{"formula": "SrTiGeO5", "sg": "P21/c", "case": "-2.4% biaxial strain in the (001) plane", "xc": "GGA-PBEsol", "V/N [Å³ per atom]": 12.3, "observed": "unstrained SrTiGeO5 (P21/c): volume 12.75 Å³/atom (diffraction)"}
{"formula": "ZrTiO4", "sg": "P-4m2", "case": "at 4 GPa", "xc": "GGA-PBEsol", "V/N [Å³ per atom]": 10.2}
{"formula": "alpha-caesium chloride", "sg": "Pm-3m, no. 221", "xc": "LDA", "V/N [Å³ per atom]": 31.0, "observed": "volume 34.84 Å³/atom (diffraction)"}
{"formula": "MnNiTi2O6", "sg": "R3, no. 146", "xc": "GGA-PBEsol", "remark": "not the ground state", "V/N [Å³ per atom]": 10.1}
{"formula": "Sn2Ga2O5", "sg": "P-3m1, no. 164", "xc": "rev-vdW-DF2", "V/N [Å³ per atom]": 12.8}
{"formula": "ordered Si0.5Ge0.25Sn0.25", "sg": "Cm, no. 8", "case": "-0.5% biaxial strain in the (001) plane", "xc": "GGA-PBEsol", "V/N [Å³ per atom]": 23.7}
{"formula": "CsCuI3", "sg": "P63/mmc", "xc": "GGA-PBEsol", "V/N [Å³ per atom]": 34.8}
{"formula": "tetradymite-type Sb2SeTe2", "xc": "PET-OMAD-S+D3(BJ) (machine-learned potential)", "V/N [Å³ per atom]": 28.0, "observed": "volume 30.32 Å³/atom (302 K, diffraction)"}